According to DFT (r2SCAN), CuFeS2 (space group #111) has a volume per atom of 19.0 Å³ per atom. In experiments on CuFeS2 (I-42d), the volume is 18.22 Å³/atom (diffraction).
According to DFT (r2SCAN), NO2Si (space group #36) has an E_f of -2.23 eV atom⁻¹.
At the r²SCAN+U level, Co3Mn7O16 (space group Pm) shows a volume per atom of 10.3 Å³ per atom.
At the DFT-PBE level, Hf2GeO6 (space group P21/c) shows a calculated minimum direct band gap of 3.37 eV.